Calculated properties

When the Ta-Fe compound Ta5Fe (Cmmm) is calculated with r2SCAN, the average volume per atom is 16.9 Å^3/atom.

We ran PBEsol on MgZn5STe3Se2 (Pm) and found that its average volume per atom is 25.1 Å^3/atom.

When the Ru-Co compound Ru9Co (P-6m2) is calculated with PBEsol, the average volume per atom is 13.1 Å^3/atom.

When the Y-Au-Al compound Y2Au6Al (C2/m) is calculated with PBEsol (remark: doubtful: it relaxed to a cell whose proportions differ from the given one's by over 8%), the average volume per atom is 19.5 Å^3/atom.

When RbLiGeF6 (P312) (biaxial ε∥ = +1%, (11-20) plane) is calculated with HSE06, the average volume per atom is 16.0 Å^3/atom.

When CoCu3Pt4 (P4/mmm) is calculated with MACE-MPA-0 (machine-learned potential), the average volume per atom is 13.8 Å^3/atom.

When the Na-Li-Ca-Bi compound Na2Li2CaBi2 (R-3m) is calculated with r2SCAN, the average volume per atom is 26.5 Å^3/atom.

We ran mBEEF on CrTe2 (chromium ditelluride) (C2/m) (parallel magnetic moments) and found that its average volume per atom is 27.3 Å^3/atom.

We ran PBEsol on zirconium telluride (Zr5Te4) (I4/m) (biaxial ε∥ = -1.6%, (001) plane) and found that its average volume per atom is 23.9 Å^3/atom. Experimentally, unstrained Zr5Te4 (I4/m) has a volume of 24.74 Å³/atom (293 K, diffraction).

We ran SCAN on FeSi-type PtAl and found that its average volume per atom is 14.1 Å^3/atom.

When magnesium cobalt zinc oxide (MgCoZn2O6) (R3) (at 5 GPa) is calculated with PBEsol, the average volume per atom is 9.5 Å^3/atom.

We ran PBEsol on hafnium cobalt selenide (Hf4CoSe8) (C2/m) and found that its average volume per atom is 21.2 Å^3/atom.